Y4Ir2Pd [R-3m], Zr substituting for Y (7-fold site), 1 in 16
functional: HSE
near-Fermi-level density of states (DOS, window half-width ≈ 0.4 eV): 0.433 states/eV per atom

K2 S1 Sb2 Se2 Te1 [P1]
functional: PET-OMat-S (machine-learned potential)
arithmetic mean of the Voigt and Reuss shear moduli: 6.92 GPa
isotropic Young's modulus in the Voigt–Reuss–Hill (VRH) scheme: 17.57 GPa
highest zone-center phonon frequency of the computed cell: 317.1 cm-1
ΔH_mix relative to K2Sb2SSe3 (P1) and K2Sb2STe3 (P1): -0.811 meV per atom
isotropic Poisson ratio (VRH): 0.269
longitudinal wave speed c_L in a polycrystal: 2.436 km/s

niobium trisulphide-I
functional: DD-r2SCANH
calculated max. energy gap near E_F: 1.080 eV
calculated E_LUMO − E_HOMO: 1.080 eV
experiment: band gap = 1.0 eV (photoconduction edge)

Sc2 Te1 [I4/mmm], In atom occupying a Sc lattice site (InSc) (5-fold site), on 1 of 20 sublattice sites
functional: HSE
near-Fermi-level density of states (DOS, window half-width ≈ 0.4 eV): 0.746 states/eV per atom

Al3 As3 In1 Sb1 [P3m1], (11-20) surface, 10.4 Å thick film
functional: N12-SX
CBM depth below vacuum: 3.53 eV

Al3 In3 N8 Y2 [P-4], neutral Y vacancy (VY) (site 2 of 2), 32-atom supercell
functional: DFT-LDA
total spin moment per cell: 3 μ_B
maximum local spin moment: 0.647 μ_B

Ag2 S6 Sb1 V3 [P31m], Cl atom occupying a S lattice site (Cl_{S}) (3-fold site), on 1 of 18 sublattice sites
functional: r2SCAN-L
remark: doubtful: it includes the strain energy of another functional's geometry
energy of substitution: -0.10 eV

Ti3VC2N2 [P4/mmm], Nb substituting for V, 1 in 4
functional: HSE
near-Fermi-level density of states (DOS, window half-width ≈ 0.4 eV): 0.316 states/eV per atom

Cr1 F6 K2 Na1 [Fm-3m], (1 1 0) surface, 11.7 Å thick film
functional: r2SCAN+rVV10
valence band maximum below the vacuum level: 5.27 eV

Hf2Zr2S7Se [Cm]
functional: v2-sregTM
hole effective mass m_h* harmonically averaged over directions: 0.768 m₀

SnSiGe2 [P-4m2], Bi substituting for Ge (next to 4 Si), 1 in 16
functional: DFT-LDA
energy of substitution: 1.04 eV

Pt3 Rh1 [R-3m], (11-20) surface, 8.2 Å thick film
functional: mBEEF
E_vac − E_F: 5.36 eV

Al2 Ca2 Se5 [P-3m1], neutral Se self-interstitial (Se_{i}), 36-atom supercell
functional: optB88-vdW
calculated max. energy gap near E_F: 0.946 eV
calculated E_LUMO − E_HOMO: 0.946 eV

Br6 Tl2 Zr1 [C2/m], (0 0 1) surface, 12.2 Å thick film
functional: r²SCAN
CBM depth below vacuum: 3.92 eV

Ag3 Pt1 [Pm-3m], Al atom occupying an Ag lattice site (AlAg), on 1 of 24 sublattice sites
functional: HSE
energy of substitution: -1.91 eV

Ga2SeSTe [Cc]
functional: HSE
calculated band gap E_g: 2.80 eV

Ge3 Hf2 Ni2 Si1 [Pm]
functional: GGA-PBEsol
volume per atom: 15.2 Å3/atom

face-centered cubic zirconium, neutral B interstitial (B_{i}), 27-atom supercell, referenced to the pure elements
functional: GGA-PBEsol
E_f: -0.37 eV

Cd5 S2 Se4 Zn1 [P31m], (10-10) surface, 12.6 Å thick film
functional: HSE
valence band maximum below the vacuum level: 6.42 eV

Ag1 Al6 Ca1 [P4/mmm], Ge atom occupying an Al lattice site (GeAl) (4-fold site), on 1 of 24 sublattice sites
functional: r²SCAN
near-Fermi-level density of states (DOS, window half-width ≈ 0.4 eV): 0.238 states/eV per atom

cobalt monoselenide (CoSe) [R3m]
functional: HSE12
near-Fermi-level density of states (DOS, window half-width ≈ 0.4 eV): 0.378 states/eV per atom

Ge3 Ti2 Zn1, (110)-oriented film, approximately 8 Å thick, indexed in the unit cell of the ordered structure
functional: vdW-DF-cx
E_vac − E_F: 4.11 eV

Bi4S3Se3 [Pmc21]
functional: HSEsol
calculated direct gap E_g,dir: 1.563 eV

C15 NbCr2 [Fd-3m], Mg substituting for Nb, 1 in 8
functional: r2SCAN+rVV10
near-Fermi-level density of states (DOS, window half-width ≈ 0.4 eV): 0.777 states/eV per atom